Computed values

According to rev-vdW-DF2, ordered MoS1.5Se0.5 (P2_1/m, monoclinic) (remark: doubtful) has an electron band mass of 0.60 m_e.

At the MACE-MPA-0 (machine-learned potential) level, Li4TaNb3O12 (R3, rhombohedral) shows a bulk elastic modulus of 100 GPa.

At the MACE-MPA-0 (machine-learned potential) level, BaSrAu4O8 (I-4, tetragonal) shows a formation energy per atom of -1.20 eV per atom.

According to PBE+D2, a nanosheet of GaGeTe (R-3m, rhombohedral) (1L) has an electron affinity χ of 4.06 eV.

At the PET-OMAD-S (machine-learned potential) level, In8As3PSb4 (P3m1, trigonal) shows a cell volume per atom of 31.0 Å³ per atom.

At the DFT (PBEsol) level, Ni2GaSb(100) (Pmn2_1, orthorhombic) (5.4 Å thick) shows a vacuum work function of 4.73 eV.

At the DFT-LDA level, Ga substituting for Si (next to 3 Co, 1 Ni and 6 Si) in TiCoNiSi6 (P3m1) (16.7% Ga) shows a D(E) averaged from about 0.4 eV below to about 0.4 eV above EF of 0.348 states/eV per atom.

At the SevenNet-0 (machine-learned potential) level, LiGaS2 (I-42d, tetragonal) shows a single-crystal elastic constant C44 of 29.96 GPa, a polycrystalline Poisson's ratio ν (Hill average) of 0.278, a polycrystalline longitudinal sound velocity of 4.790 km/s, an aggregate shear-wave velocity VS of 2.656 km/s and a Debye temperature ΘD from the average sound velocity of 322.1 K.

According to PBE+D3(BJ), the (100) surface of BAl2As2Sb (Imm2) (7.8 Å film) (remark: doubtful: it includes the strain energy of another functional's geometry) has a surface energy per unit area of 0.96 J/m².

According to HSEsol, rock-salt PbTe(001) (12.9 Å thick) (remark: doubtful: the k-points may have missed a band edge, or a crossing of bands) has an electron affinity χ of 3.44 eV. In the lab, PbTe (Fm-3m) shows an electron affinity of 4.6 eV.

According to DFT (r2SCAN), FeCoNi2(110) (Pmm2, orthorhombic) (6.1 Å thick) has a D(E) averaged from about 0.2 eV below to about 0.2 eV above EF of 0.897 states/eV per atom, a spin polarization P close to the Fermi level of -66.64 % and a maximum site-projected spin moment of 3.117 μ_B.

At the DFT (PBE) level, AlCdZr2Ni4In2 (Amm2) (remark: doubtful: it includes the strain energy of another functional's geometry) shows a formation energy per atom of -0.27 eV per atom.

At the SevenNet-0 (machine-learned potential) level, neutral indium on the yttrium site (site 1 of 2) in Y2ScInN4 (R3m, rhombohedral) (supercell size: 32 atoms, reference: pure elements) shows an energy of formation of 3.75 eV.

At the DFT-LDA level, Sc2O3 (C2/m, monoclinic) shows a calculated largest gap near EF of 3.686 eV and a calculated HOMO-LUMO energy gap ΔEHL of 3.686 eV. In experiments on Sc2O3 (Ia-3), the band gap is 6.0 eV (approximate).

At the PBE+D3 level, Al2Cu (P-3m1, trigonal) (+2% in-plane biaxial strain, (0001)-oriented (pseudocubic {111})) (remark: doubtful) shows a D(E) averaged from about 0.4 eV below to about 0.4 eV above EF of 0.299 states/eV per atom.

At the LDA (VWN)+U level, a sheet of scacchite (MnCl2) (R-3m) (3 layers) (remark: not the ground state) shows a net magnetization of 1.67 μB per atom.

According to PBE+D3(BJ), Sr4H7F (P-43m, cubic) has a calculated Eg of 1.54 eV.

At the DFT-LDA level, Sb substituting for Te in Mo2S3Te (P3m1) (1 in 4) (remark: doubtful) shows a net spin magnetic moment per cell of 0.002 μ_B and a maximum site-projected spin moment of 0.000 μ_B.

At the DFT-LDA level, ordered GaSe0.5S0.5(100) (Pmn2_1, orthorhombic) (9.3 Å thick) shows an electron affinity χ of 4.25 eV.

According to DFT (r2SCAN), Nb4C3N (P-6m2, hexagonal) has a lattice parameter a of 6.061 angstrom and a unit cell dimension c of 2.862 angstrom.

At the PET-MAD-S 1.6 (machine-learned potential) level, a neutral carbon-site vacancy in Hf2Zr2CN3 (R-3m, rhombohedral) (supercell size: 32 atoms, reference: pure elements) shows an energy of formation of 1.92 eV.

According to DFT (PBE), the (110) surface of Mg2Zn (C2/c) (8.6 Å film) has a calculated Eg of 0.00 eV.

According to DFT (PBEsol), YFeNi4 (P-6m2) has a cell volume per atom of 13.3 Å³ per atom.

According to HSE06@PBE, chalcopyrite AgGaSe2 has a calculated Eg of 1.27 eV. In the lab, AgGaSe2 (I-42d) shows a band gap of 1.8 eV (powder, optical band gap).